HSE06 gives Ag2CuAsSe4 in I-42m a calculated min. direct gap of 0.39 eV, a calculated band-gap energy (incl. SOC) of 0.30 eV, a density of 5.62 g/cc and a ΔE vs. competing phases of 39 meV atom⁻¹. r2SCAN predicts that TlAuS in Cmcm has a calculated min. direct gap of 0.80 eV. HSE06 gives K3Bi2InS6 in R3m a calculated min. direct gap of 0.70 eV. HSE06 predicts that ordered W0.5Mo0.5S2 in P-3m1 has a calculated min. direct gap of 1.88 eV. In the lab, W0.5Mo0.5S2 (alloy, P63/mmc) shows a smallest direct gap of 1.92 eV (80 K, reflectance). HSE06 gives Ge2As2S7 in Fdd2 a calculated min. direct gap of 3.40 eV. HSE06 gives Ba3Sc2Si3Te12 in Ia-3d a calculated min. direct gap of 0.46 eV. HSE06 predicts that CuHgZnGaTe4 in I-4 has a calculated min. direct gap of 1.16 eV. r²SCAN+rVV10 gives silica in C2/m a calculated min. direct gap of 6.12 eV. When SiO2 (P42/mnm) is measured, the optical gap is 8.75 eV (single crystal, 290 K, optical absorption threshold). HSE06 gives TlIn3S3 in Pnnm a calculated min. direct gap of 1.42 eV. HSE06 gives ZnGeO3 in Pnma a calculated min. direct gap of 3.97 eV. HSE06 predicts that InGa2N3 in Pna2_1 has a calculated min. direct gap of 2.17 eV. HSE06 predicts that chalcopyrite TlAgS2 has a calculated min. direct gap of 0.39 eV.